Computed values

ordered Ga0.75Al0.25Sb0.5P0.5 (space group Cmm2, #35) by PET-OMAD-S (machine-learned potential) -> arithmetic mean of the Voigt and Reuss shear moduli 33.59 GPa, polycrystalline Young's modulus (Hill) 85.37 GPa, νH 0.271, Vickers hardness (empirical model) 5.071 GPa, vL (polycrystal) 4.789 km/s, transverse sound velocity vt of the polycrystalline aggregate 2.684 km/s
Al3RuMo2 (space group P6_3/mmc, #194) by rev-vdW-DF2 -> density of states within about 0.4 eV of the Fermi energy 0.551 states/eV per atom
Sr4S2BrCl3 (space group Cm) by PBEsol -> harmonic average of the effective mass of holes over crystal directions 1.166 mₑ, arithmetic mean of the Voigt and Reuss shear moduli 9.79 GPa, polycrystalline Young's modulus (Hill) 24.01 GPa, νH 0.226, vL (polycrystal) 2.887 km/s
NiCu3 (space group Pm-3m, #221) by LAK -> volume per atom 11.9 Å3/atom
cadmium germanium nitride (space group I-4m2, #119) by TM -> volume per atom 20.3 Å3/atom
Pt3Au6ZnHg2 (space group Cmm2) by PBEsol -> volume per atom 16.7 Å3/atom
Ag3As11 (space group Cm, #8), -1% biaxial strain parallel to (001) by PBEsol -> elastic strain energy 1.097 meV/atom
RhMnTiSi (space group F-43m, #216) by SCAN -> electron effective mass 0.54 mₑ
YLa2Mg (space group P4/mmm, #123) by OFR2 -> volume per atom 32.2 Å3/atom
Zr3Mg (space group Cmcm, #63) by PET-MAD-S 1.6 (machine-learned potential) -> volume per atom 22.9 Å3/atom
CdPt5 (space group C2/m, #12) by MACE-MPA-0 (machine-learned potential) (remark: without LO-TO splitting) -> highest phonon wavenumber at q = 0 (without LO–TO splitting) 185 cm-1
ordered BeCdSe0.5Te1.5 (space group Fmm2, #42) by LDA (remark: doubtful: it includes the strain energy of another functional's geometry) -> ΔHf -0.36 eV/atom
Al3Ga2InAs6 (space group P3m1, #156) by r2SCAN -> density 4.576 g/cc, average nearest-neighbor distance 2.473 Å, a-axis lattice constant 4.049 Å, lattice parameter c 20.05 Å, mean first-shell distance at the As site 2.483 Å
chalcopyrite-type CuPN2, -2.4% biaxial strain parallel to (110), zero out-of-plane strain by HSE06 -> calculated direct band gap 3.605 eV
Co2FeLa (space group R-3m, #166) by optB86b-vdW -> density of states within about 0.2 eV of the Fermi energy 1.213 states/eV per atom, avg. Fermi velocity vF 2.229 10⁵ m/s, degree of spin polarisation around EF -25.78 %, maximum site-projected spin moment 2.063 μB
NaAg2Cl3 (space group I4/mmm) by LDA -> harmonic average of the effective mass of holes over crystal directions 0.637 mₑ
HgAg2SiSe4 (space group I-42m, #121), +2.25% [110]/[001] shear strain by r2SCAN -> calculated direct band gap 0.389 eV
galena (PbS) (space group Fm-3m), -0.5% uniaxial strain along [110] by optB88-vdW (remark: without LO-TO splitting) -> highest phonon wavenumber at q = 0 (without LO–TO splitting) 48 cm-1 [expt.: unstrained PbS (Fm-3m): highest zone-centre phonon = 65 cm⁻¹ (at 300 K)]
TaNbP2 (space group Pmm2), -0.75% biaxial strain in the (010) plane by r2SCAN -> lowest q = 0 optical phonon frequency ν_opt (minus sign if imaginary) 83.51 cm-1
PdPtLa2P2 (space group P-6m2, #187) by mBEEF -> ΔHf -1.45 eV/atom
Ag2BaSiSe4 (space group I-42m, #121) by HSE06 -> a-axis lattice constant 7.098 Å, lattice parameter c 8.419 Å, density 5.457 g/cc, average nearest-neighbor distance 2.525 Å, shortest Ba–neighbor distance in the first coordination shell 3.399 Å, largest Ba–ligand distance in the first coordination shell 3.470 Å [expt.: a = 7.066, c = 8.233 Å (tetragonal), density = 5.631 g/cm³ (tetragonal, calculated from X-ray cell)]
HfPS (space group P4/nmm, #129) by r2SCAN -> density 8.040 g/cc, average nearest-neighbor distance 2.637 Å, a-axis lattice constant 3.594 Å, lattice parameter c 7.723 Å, mean bond length between the Hf site and its 9 nearest neighbours 2.704 Å
InFrSe2 (space group R-3m, #166) by HISS -> elastic tensor component C13 24.43 GPa, elastic tensor component C33 81.55 GPa, elastic tensor component C44 19.62 GPa, νH 0.311, vL (polycrystal) 3.134 km/s, transverse sound velocity vt of the polycrystalline aggregate 1.640 km/s
AlInO3 (space group R32, #155) by PBEsol (remark: doubtful) -> harmonic average of the effective mass of holes over crystal directions 1.718 mₑ